DFT results

HSE06 hybrid DFT run on HgZnSn2P4 (space group I-4) finished: net magnetic moment = 0.00 μB/atom
r2SCAN meta-GGA run on Na₂S₄TiZn (space group I4̄, tetragonal), (100)-oriented surface finished: surface energy = 0.38 J/m2
r2SCAN meta-GGA run on β-V2O5 (space group P21/m) finished: electronic permittivity by r2SCAN = 6.01; vs experiment: V2O5 (Pmmn): electronic permittivity = 4
r2SCAN meta-GGA run on B₃C₂₂Rb₂ (space group P6̄2m, hexagonal) finished: calculated least direct gap = 0.71 eV
r2SCAN+U, with faces that a learned potential relaxed and DFT didn't run on AlFeO₃ (space group C2/m, monoclinic) finished: formation energy of a 5 nm particle, from slabs that a learned potential relaxed and DFT didn't = -2.397 eV per atom
r2SCAN meta-GGA run on Al₉Au₂Ba₃Pd (space group P4/nmm, tetragonal) finished: volume = 22.8 Å³/atom
r2SCAN meta-GGA run on Nb₂O₈RbTa (space group P2/c, monoclinic) finished: bulk modulus = 74 GPa
r2SCAN meta-GGA run on Sc2InGe2 (space group P4/mbm), (210) surface finished: surface energy = 0.78 J/m2
r2SCAN meta-GGA run on Ca₁₅O₃₂Rh (space group I4/mmm, tetragonal) finished: net magnetic moment = 0.00 μB/atom
r2SCAN meta-GGA run on Ba₃O₁₃V₄ (space group C2/c, monoclinic) finished: free energy of adsorbed OH = -0.54 eV, free energy of the step from OH to O = 2.50 eV, distance from 1.6 eV of the free energy of the step from OH to O = 0.90 eV
DFT (PBEsol) run on BeReTi₂ (space group Pmma, orthorhombic) finished: shear modulus = 83 GPa, Young's modulus = 213 GPa
r2SCAN meta-GGA run on CoNi (space group R3̄m, rhombohedral), (101̄7)-oriented surface finished: surface energy = 2.43 J/m2
r2SCAN meta-GGA run on GaIrTm (space group Pnma, orthorhombic) finished: shear modulus = 38 GPa, Young's modulus = 104 GPa
HSE06 hybrid DFT run on beta-CuGaO₂ finished: calculated band gap = 1.55 eV; vs experiment: band gap = 1.47 eV (powder, diffuse reflectance absorption edge)
r2SCAN meta-GGA run on HgLi₂S₂SiTe₂ (space group C2, monoclinic) finished: formation energy = -0.75 eV/atom
HSE06 hybrid DFT run on Lu₂PbS₄ (space group Pnma, orthorhombic) finished: calculated band gap = 2.91 eV
B3LYP run on LaCu16Zn8Ge7S31Cl (space group Cm) finished: net magnetic moment = 0.00 μB/atom
r2SCAN meta-GGA run on Pt₃Si (space group Immm, orthorhombic), (121)-oriented surface finished: adsorption energy of whole H2O in r2SCAN = -0.67 eV
r2SCAN meta-GGA run on ordered ZnGa₂Se₂.₅S₁.₅ (space group Cm, monoclinic) finished: volume = 22.8 Å³/atom
r2SCAN meta-GGA run on BMnPt (space group Cmcm, orthorhombic), (101)-oriented surface finished: surface energy = 1.68 J/m2
r2SCAN meta-GGA run on Ba₂O₃Zr (space group Immm, orthorhombic) finished: density = 5.97 g/cm³, energy above competing phases = 121 meV/atom, cohesive energy = 5.92 eV/atom, states at Fermi level = 0.12 per eV per atom
HSE06+D3 run on As₂GaK₂Na (space group Ibam, orthorhombic) finished: net magnetic moment = 0.00 μB/atom
r2SCAN+rVV10 run on BiInSe₂ (space group P2₁/m, monoclinic), (101̄)-oriented surface finished: surface energy = 0.32 J/m2
r2SCAN+rVV10 run on Ca₃HfP₂Se₂ (space group Cmmm, orthorhombic) finished: volume = 23.1 Å³/atom